{"compound": "ordered Sn0.25Si0.75C", "space_group": "P3m1", "method": "PET-OMat-S+D3(BJ) (machine-learned potential)", "cell volume per atom [Å3/atom]": 11.6}
{"compound": "AlInO3", "space_group": "R3m", "system": "-0.75% biaxial strain in the (10-10) plane", "method": "PBE", "cell volume per atom [Å3/atom]": 11.2}
{"compound": "ordered Ga0.8Al0.2As", "space_group": "I-4", "method": "GFN1-xTB (tight binding)", "cell volume per atom [Å3/atom]": 23.5}
{"compound": "Sb", "space_group": "Im-3m", "observed": "Sb (R-3m): volume = 29.96 Å³/atom (4 K, diffraction)", "method": "CHGNet 0.3.0 (machine-learned potential)", "cell volume per atom [Å3/atom]": 27.4}
{"compound": "Y2O3", "space_group": "P6/mmm", "observed": "Y2O3 (Ia-3): volume = 14.89 Å³/atom (diffraction)", "method": "LAK", "cell volume per atom [Å3/atom]": 19.0}
{"compound": "CuCa2O2Cl2", "space_group": "I4/mmm", "observed": "volume = 15.99 Å³/atom (diffraction)", "method": "PBEsol", "cell volume per atom [Å3/atom]": 15.7}
{"compound": "AlAuO3", "space_group": "C2/c", "method": "SevenNet-0 (machine-learned potential)", "cell volume per atom [Å3/atom]": 11.6}
{"compound": "ordered ZnSe0.5Te0.5", "space_group": "P3m1", "method": "Stillinger-Weber (force field)", "cell volume per atom [Å3/atom]": 25.6}
{"compound": "BiSbSTe2", "space_group": "R3m", "method": "LDA", "cell volume per atom [Å3/atom]": 29.3}
{"compound": "W4Se7Te", "space_group": "P3m1", "system": "-3% biaxial strain in the (0001) plane", "method": "PBE+D3(BJ)", "cell volume per atom [Å3/atom]": 19.4}
{"compound": "VNbN2", "space_group": "P3m1", "system": "+1% biaxial strain in the (0001) plane", "method": "PET-OMAD-S (machine-learned potential)", "cell volume per atom [Å3/atom]": 9.7}
{"compound": "FeB-type TiSi", "space_group": "Pnma", "system": "+2% uniaxial strain along [001]", "method": "PBEsol", "cell volume per atom [Å3/atom]": 14.7}
{"compound": "NiW", "space_group": "P4/mmm", "method": "LDA", "cell volume per atom [Å3/atom]": 12.6}
{"compound": "B2 RuSc", "system": "+3% uniaxial strain along [110]", "observed": "unstrained RuSc (Pm-3m): volume = 16.43 Å³/atom (diffraction)", "method": "PBE", "cell volume per atom [Å3/atom]": 16.7}
{"compound": "ordered Ta0.5Nb0.5P", "space_group": "Imm2", "system": "+1.5% uniaxial strain along [010]", "method": "PBE", "cell volume per atom [Å3/atom]": 16.0}
{"compound": "AlGaSc2O6", "space_group": "P-6m2", "system": "at 16 GPa", "method": "LDA", "cell volume per atom [Å3/atom]": 9.7}